Computed values

compound; symmetry; functional; result; experiment
AuIn2; Fm-3m; HSEsol; "C33 104 GPa; C44 29.2 GPa; C66 29.2 GPa"; -
CuAu-I-type MnPt; -; MS2; cell volume per atom 14.3 A^3/atom; volume = 14.66 Å³/atom (diffraction)
xenotime-type LuPO4; -; r²SCANh; ΔH_f -3.30 eV/atom; formation enthalpy = -1956 kJ/mol, or -3.378 eV/atom (powder, 298.15 K, oxide-melt solution calorimetry)
CaB6; Pm-3m; r2SCAN; "C33 454 GPa; C44 46.1 GPa; C66 46.1 GPa"; -